crystal, symmetry, case, functional, result, measured
ZrIrSb, F-43m, -2.4% biaxial strain in the (001) plane, HSE06, calculated minimum vertical band gap 2.548 eV, "unstrained ZrIrSb (F-43m): smallest direct gap = 1.9 eV (powder, diffuse reflectance)"
monoclinic BiSAt, No. 11, -, r2SCAN+D3(BJ)+SOC, calculated minimum vertical band gap 0.437 eV, -
orthorhombic Li2NaSb, No. 38, -, PBEsol, calculated minimum vertical band gap 0.410 eV, -
rhombohedral cadmium cyanamide (CdCN2), No. 166, -, PBEsol, calculated minimum vertical band gap 2.370 eV, -
TeO2, C2, -1.5% biaxial strain in the (100) plane, HSE06, calculated minimum vertical band gap 4.399 eV, "unstrained TeO2 (alpha-TeO2 (paratellurite), P41212): smallest direct gap = 3.79 eV (powder, diffuse reflectance spectroscopy)"
HgSb2S4, C2/m, -, r2SCAN50, calculated minimum vertical band gap 4.256 eV, -
rhombohedral Ga2MgAs2O7, No. 155, -, r²SCAN, calculated minimum vertical band gap 4.473 eV, -
MgS2, Pnnm, -, HSE06, calculated minimum vertical band gap 3.114 eV, -
Sb2S2Se, R-3m, -, rev-vdW-DF2, calculated minimum vertical band gap 0.299 eV, "Sb2S2Se (alloy, Pnma): band gap = 1.42 eV (film, optical transmission)"
chalcopyrite zinc silicon nitride, -, -, HSE06, calculated minimum vertical band gap 4.768 eV, -
orthorhombic Be2Cd2S3Se, No. 38, P = 5 GPa, HSE06, calculated minimum vertical band gap 2.666 eV, -
cubic AuK3CsCl3, No. 221, +3% (111) biaxial strain, r²SCAN, calculated minimum vertical band gap 4.287 eV, -
trigonal InSbSSe2, No. 156, [11-20]–[1-100] shear strain: +4.5%, DD-RSH-CAM, calculated minimum vertical band gap 0.925 eV, -
AgCd2GaTe4, Pmn21, -, HISS, calculated minimum vertical band gap 1.839 eV; reciprocal of the direction-averaged inverse hole effective mass 0.299 mₑ, -
2H-copper aluminum oxide, No. 194, -0.8% (10-10) biaxial strain, MGGAC, calculated minimum vertical band gap 2.744 eV, -
monoclinic RbCs3Fr2H6, No. 8, -, r2SCAN+SOC, calculated minimum vertical band gap 2.559 eV, -
HgGeS, P3m1, +1.2% biaxial strain in the (0001) plane, HSE06, calculated minimum vertical band gap 1.800 eV, -
rhombohedral SnPb3O6, No. 148, P = 3 GPa, LDA, calculated minimum vertical band gap 1.586 eV, -
monoclinic Mg5CaSe6, No. 12, -0.5% (100) biaxial strain, HSE06, calculated minimum vertical band gap 3.412 eV, -
K4IClBr2, I-4, "+2.25% biaxial strain in the (001) plane, other dimensions held", evGW0@r2SCAN, calculated minimum vertical band gap 7.154 eV, -
orthorhombic barium hexafluorotitanate (BaTiF6), No. 67, -, LDA, calculated minimum vertical band gap 4.144 eV, -
AlBAs2, R3m, +1% biaxial strain in the (0001) plane, PBEsol, calculated minimum vertical band gap 0.459 eV, -
AgIrS2, R-3m, -, HSE06, calculated minimum vertical band gap 2.227 eV, -
tetragonal Bi5Al3Ga2, No. 119, cell parameters taken from Ga2Al3Sb5, HSE06, calculated minimum vertical band gap 0.239 eV, -
monoclinic CuAuCs4As2, No. 12, under uniaxial strain of -0.75% in the [100] direction, PBEsol, calculated minimum vertical band gap 0.960 eV, -
rhombohedral AlGa3InAs5, No. 160, -, HSE06, calculated minimum vertical band gap 0.908 eV, -
orthorhombic HfSnSi2O8, No. 65, -, HSE06, calculated minimum vertical band gap 4.727 eV, -
AgHS, Aem2, "+1.5% biaxial strain in the (100) plane, other dimensions held", evGW0@PBEsol, calculated minimum vertical band gap 3.918 eV, -
orthorhombic AlCsSeS, No. 40, -, r²SCAN, calculated minimum vertical band gap 3.598 eV, -
rhombohedral ZnCaBr2, No. 166, cell parameters taken from CaHgBr2, HSE06, calculated minimum vertical band gap 3.336 eV, -
rhombohedral MgLiH3, No. 161, [11-20]–[1-100] shear strain: +1.5%, mBEEF, calculated minimum vertical band gap 5.065 eV, -
hexagonal Ca3SeC3, No. 187, -, rev-vdW-DF2, calculated minimum vertical band gap 1.923 eV, -